DFT results

Formula & Space group & Case & Method & Remark & Result & experimental value \\
\hline
monoclinic MgZn$_5$O$_6$ & No. 12 & - & r2SCAN+D4 & doubtful & hole effective mass (harmonic mean over directions) 0.830 mₑ & - \\
MgAgP & F-43m & - & PET-OMat-S (machine-learned potential) & without LO-TO splitting & highest phonon wavenumber at q = 0 (without LO–TO splitting) 256 cm-1 & - \\
monoclinic Hf$_2$NiSi$_2$ & No. 12 & - & PBEsol & - & elastic Debye temperature θ$_D$ 397.9 K & - \\
(10$\bar{1}$0)-oriented NiAs-type NiS surface & - & 5.9 Å thick film & PBEsol & - & theoretical bandgap 0.0 eV & bulk NiS (hexagonal NiAs-type, low-temperature phase, P63/mmc): band gap = 0.15 eV (single crystal, optical reflectivity) \\
(001)-oriented tetragonal MnPd$_4$ surface & No. 87 & 7.8 Å thick film & PBEsol & not the ground state & ⟨d$_{NN}$⟩ 2.685 Å; z$_{max}$ − z$_{min}$ of the slab's atomic positions 5.803 Å; shortest interatomic distance d$_{min}$ 2.670 Å & - \\
PtCu3 & Pm-3m & Rh substituting for Pt, 1 in 8 & HSE06 & - & density of states within about 0.4 eV of the Fermi energy 0.328 states/eV per atom & - \\
ScInMnSe3 & Cmcm & Hg substituting for In, 1 in 6 & HSE06 & not the ground state & density of states within about 0.4 eV of the Fermi energy 0.066 states/eV per atom; spin polarisation of the electronic states near the Fermi level 96.67 %; net spin magnetic moment per cell 29 μ_B; largest on-site spin moment 4.297 μ_B & - \\
(001)-oriented monoclinic Sr$_4$O$_3$F$_2$ surface & No. 12 & 15.3 Å thick film & PBEsol & - & theoretical bandgap 3.4 eV & - \\